Computed values

When tetragonal SnGe (I-4m2) is calculated with PBE, the electronic density of states near the Fermi level (within about 0.2 eV) is 0.427 states/eV per atom.
When hexagonal BP (P-6m2) is calculated with r2SCAN+rVV10 (remark: without LO-TO splitting), the maximum zone-center phonon frequency (no LO-TO splitting) is 988 1/cm. As measured, BP (zinc blende, F-43m) has a highest zone-centre phonon of 794 cm⁻¹ (300 K, Raman scattering).
We ran PBEsol on monoclinic AlGa3AsP2Sb (Pm) and found that its relative energy vs. Pmm2 ordering is -12.17 meV/atom.
When trigonal AgCo2Ir (P3m1) is calculated with PET-OMat-S (machine-learned potential) (remark: without LO-TO splitting), the maximum zone-center phonon frequency (no LO-TO splitting) is 282 1/cm.
When trigonal Al2Ti8C3N3 (P-3m1) is calculated with MACE-MPA-0 (machine-learned potential), the G_Hill is 135.6 GPa, the isotropic Young's modulus in the Voigt–Reuss–Hill (VRH) scheme is 328.3 GPa, the C11 is 403.0 GPa, the C12 is 113.3 GPa, the C13 is 94.59 GPa and the C33 is 308.6 GPa.
We ran HSE06 on MgCoAsCl (P3m1) and found that its max. atomic spin moment m_s is 1.878 μB.
We ran PBE on tetragonal IrSrBaO4 (I4mm) (remark: doubtful) and found that its max. atomic spin moment m_s is 0.144 μB.
When Na2NiC2O6 (R-3) is calculated with r²SCAN, the total magnetic moment per atom is 0.0 μB/atom.
When BC2P (P2221) (-1.2% uniaxial strain along [100]) is calculated with PBE+D3(BJ) (remark: doubtful: it includes the strain energy of another functional's geometry), the strain energy per atom is 0.119 meV/atom.
When 18R-ZnS (R3m) (-1% uniaxial strain along [0001]) is calculated with PBEsol, the length of lattice vector a is 3.797 angstrom, the c is 55.20 angstrom, the theoretical density is 4.226 g/cc, the mean nearest-neighbor separation is 2.313 angstrom, the shortest Zn nearest-neighbour distance is 2.311 angstrom and the largest Zn–ligand distance in the first coordination shell is 2.319 angstrom. Experiment gives unstrained ZnS (15R, R3m) a = 3.82, c = 46.8 Å (hexagonal axes). Experiment gives unstrained ZnS (phase not stated) a density of 4.09 g/cm³ (298 K, CVD).
We ran rev-vdW-DF2 on tetragonal CuSe (P4/nmm) (remark: doubtful: it includes the strain energy of another functional's geometry) and found that its formation energy from the elements is -0.1 eV per atom. Experimentally, CuSe (P63/mmc) has a formation enthalpy of -39.6 kJ/mol (at 298 K, by calorimetry).
We ran PBEsol on A15 V3Si (Pm-3n) (-1% biaxial strain in the (001) plane) and found that its electronic density of states near the Fermi level (within about 0.2 eV) is 1.426 states/eV per atom.
When tetragonal GaInCu2S4 (I-4) is calculated with PBE (remark: doubtful: the gap is so narrow that the bands may be inverted), the electron effective mass is 0.07 m0.
We ran LAK on monoclinic NbLiS3 (C2/m) and found that its calculated lowest direct bandgap is 0.963 eV.
We ran PBEsol on cubic TiSrO3 (Pm-3m) (at 20 GPa) and found that its length of lattice vector a is 3.782 angstrom, its theoretical density is 5.632 g/cc, its mean nearest-neighbor separation is 2.048 angstrom, its shortest Sr nearest-neighbour distance is 2.674 angstrom, its largest Sr–ligand distance in the first coordination shell is 2.674 angstrom and its ΔV/V is -8.508 %. Experiment gives TiSrO3 (Pm-3m) at ambient pressure a = 3.905 Å and a density of 5.13 g/cm³ (synthetic).
When orthorhombic ZnHgCdSe3 (Imm2) is calculated with Stillinger-Weber (force field) (remark: without LO-TO splitting), the maximum zone-center phonon frequency (no LO-TO splitting) is 307 1/cm.